Simulation summary

| Compound | Space group | Case | Theory | Remark | Result | expt. |
|---|---|---|---|---|---|---|
| Cd-In compound CdIn | R-3m, no. 166 | - | LAK | - | N(EF) 0.396 states/eV per atom; average Fermi velocity 16.26 10⁵ m/s | - |
| LaZn | Pm-3m | - | revPBE | - | mean atomic volume 27.4 Å^3/atom | volume = 26.37 Å³/atom (diffraction) |
| Si2GeN4 | P21/m, no. 11 | under uniaxial strain of -1% in the [010] direction | PET-OMAD-S+D3(BJ) (machine-learned potential) | - | elastic strain energy 1.459 meV/atom; σ_uniaxial (tensile > 0) -4.320 GPa | - |
| lead titanium oxide (Pb9TiO11) | P4, no. 75 | - | LDA | - | effective mass of electrons 0.45 m0 | - |
| Pr-Au-Cd compound PrAu2Cd | Fm-3m, no. 225 | biaxial ε∥ = +0.75%, (001) plane | MACE-MPA-0 (machine-learned potential) | not the ground state | mean atomic volume 23.4 Å^3/atom | - |
| In2Te3 (indium(III) telluride) | R-3m, no. 166 | - | PBE+D3 | - | average DOS within approximately ±0.2 eV of the Fermi level 0.273 states/eV per atom | - |
| Co2Ni2GeSi3 | Pm, no. 6 | biaxial ε∥ = +0.8%, (001) plane | PBEsol | - | average DOS within approximately ±0.2 eV of the Fermi level 0.383 states/eV per atom | - |
| Zr-Al compound ZrAl | P4/mmm, no. 123 | under uniaxial strain of +0.8% in the [001] direction | PBEsol | - | mean atomic volume 18.8 Å^3/atom | - |
| Ag-Cu-Sn compound Ag2CuSn | P3m1, no. 156 | at 5 GPa | WC | doubtful | average Fermi velocity 9.327 10⁵ m/s | - |
| Ga4TeSe2S | P3m1, no. 156 | - | PBE+D3(BJ) | - | mean atomic volume 25.2 Å^3/atom | - |
| In2BP3 | P3m1, no. 156 | - | PET-OMAD-S (machine-learned potential) | - | incompressibility 75 GPa | - |
| GeSb2S4 | - | sheet | PBE | doubtful | ionization potential (IP) 6.07 eV | - |
| CoAl3 | Pm-3m | - | SCAN | - | average DOS within approximately ±0.2 eV of the Fermi level 0.339 states/eV per atom; average Fermi velocity 5.968 10⁵ m/s | - |
| VC | P-6m2 | - | r2SCAN | doubtful: it includes the strain energy of another functional's geometry | E − E_rocksalt 403.3 meV/atom | - |
| LuInSi2O7 | C2, no. 5 | - | r2SCAN | - | effective mass of electrons 0.45 m0 | - |
| CuAlO2 (copper aluminum oxide) | R-3m, no. 166 | - | r2SCAN | - | calculated density 5.513 g/cm3; ⟨dNN⟩ 2.014 Å; cell parameter a 2.803 Å; lattice constant c 16.27 Å; Cu-site bond length averaged over the 12 nearest neighbours 2.582 Å | density = 5.104 g/cm³ (rhombohedral, X-ray), a = 2.858, c = 16.929 Å (powder X-ray diffraction) |